Computed values

ScGaN2 (P4/mmm) / PBEsol / relative energy vs. R$\bar{3}$m ordering: 58.26 meV/atom
Sb$_{2}$Te$_{3}$ (Pnma) / LDA (remark: doubtful: the gap is so narrow that the bands may be inverted) / average electron effective mass: 0.19 m₀
β-Si$_{3}$N$_{4}$, under 10 GPa pressure / PBEsol (remark: without LO-TO splitting) / highest phonon wavenumber at q = 0 (without LO–TO splitting): 1089 1/cm; vs experiment: Si3N4 (P63/m) at ambient pressure: highest zone-centre phonon = 1047 cm⁻¹ (Raman)
Nb$_{2}$Te$_{3}$Se, two-dimensional (2D) nanosheet / PBE / formation energy per atom: -0.53 eV/atom